DFT results

r²SCAN+rVV10 run on CaTe2O5 [Fmm2] finished: calculated smallest valence-to-conduction band separation at the same k-point = 3.19 eV
hybrid DFT (HSE06) run on Y2ONF [P-3m1] finished: calculated smallest valence-to-conduction band separation at the same k-point = 5.10 eV
r²SCAN+U run on Li2CrF4 [C2/m] finished: calculated smallest valence-to-conduction band separation at the same k-point = 2.48 eV
hybrid DFT (HSE06) run on NaMgSbO4 [Imma] finished: calculated smallest valence-to-conduction band separation at the same k-point = 4.04 eV
hybrid DFT (HSE06) run on LiAs3O4Cl2 [P2_1] finished: calculated smallest valence-to-conduction band separation at the same k-point = 3.75 eV
hybrid DFT (HSE06) run on CdPdF4 [I4/mcm] finished: calculated smallest valence-to-conduction band separation at the same k-point = 3.37 eV
DFT (r2SCAN) run on PuCl3 [P63/m] finished: calculated smallest valence-to-conduction band separation at the same k-point = 0.82 eV
hybrid DFT (HSE06) run on ThSeS [Pnma] finished: calculated smallest valence-to-conduction band separation at the same k-point = 1.16 eV
r²SCAN+rVV10 run on NaBe4AlP4 [I-4m2] finished: calculated smallest valence-to-conduction band separation at the same k-point = 1.38 eV
HSE06+D3 run on NaSrAs [Pnma] finished: calculated smallest valence-to-conduction band separation at the same k-point = 2.00 eV, crystallographic density D_x = 4.06 g/cm^3, E_hull (compound itself excluded from the hull) = 9 meV per atom
r²SCAN+U run on SrNiF6 [R-3] finished: calculated smallest valence-to-conduction band separation at the same k-point = 2.51 eV
hybrid DFT (HSE06) run on double perovskite Tl2NiMnO6 finished: calculated smallest valence-to-conduction band separation at the same k-point = 1.97 eV, calculated band gap including spin-orbit coupling = 1.70 eV, crystallographic density D_x = 9.46 g/cm^3
DFT (r2SCAN) run on K2Al2Sb2O7 [P-3m1] finished: calculated smallest valence-to-conduction band separation at the same k-point = 4.05 eV
hybrid DFT (HSE06) run on Rb4CdP2 [R-3m] finished: calculated smallest valence-to-conduction band separation at the same k-point = 1.51 eV
hybrid DFT (HSE06) run on Mg2ZnAs2 [P4_2/nmc] finished: calculated smallest valence-to-conduction band separation at the same k-point = 0.99 eV, crystallographic density D_x = 3.91 g/cm^3
hybrid DFT (HSE06) run on LiPb3InSe5 [Cm] finished: calculated smallest valence-to-conduction band separation at the same k-point = 1.41 eV
hybrid DFT (HSE06) run on PbHgSiS4 [I-4] finished: calculated smallest valence-to-conduction band separation at the same k-point = 2.57 eV, crystallographic density D_x = 5.60 g/cm^3, E_hull (compound itself excluded from the hull) = 47 meV per atom
DFT (r2SCAN) run on SrY2O4 [Pnma] finished: calculated smallest valence-to-conduction band separation at the same k-point = 4.29 eV; vs experiment: band gap 6.1 eV (vacuum-ultraviolet reflectance)
DFT (r2SCAN) run on β-Ag2HgI4 finished: calculated smallest valence-to-conduction band separation at the same k-point = 1.59 eV; vs experiment: Ag2HgI4 (I-4): band gap 2.45 eV (nanostructure, diffuse reflectance)
r²SCAN+rVV10 run on CsSbF6 [R-3] finished: calculated smallest valence-to-conduction band separation at the same k-point = 6.48 eV
hybrid DFT (HSE06) run on GaAlI2Cl2 [Fmm2] finished: calculated smallest valence-to-conduction band separation at the same k-point = 4.37 eV
hybrid DFT (HSE06) run on ZrBrCl [P-6m2] finished: calculated smallest valence-to-conduction band separation at the same k-point = 1.93 eV
hybrid DFT (HSE06) run on Rb2TaSbO6 [Fm-3m] finished: calculated smallest valence-to-conduction band separation at the same k-point = 3.98 eV, calculated band gap including spin-orbit coupling = 3.94 eV
hybrid DFT (HSE06) run on K3Nb3O6(BO3)2 [P-62m] finished: calculated smallest valence-to-conduction band separation at the same k-point = 3.58 eV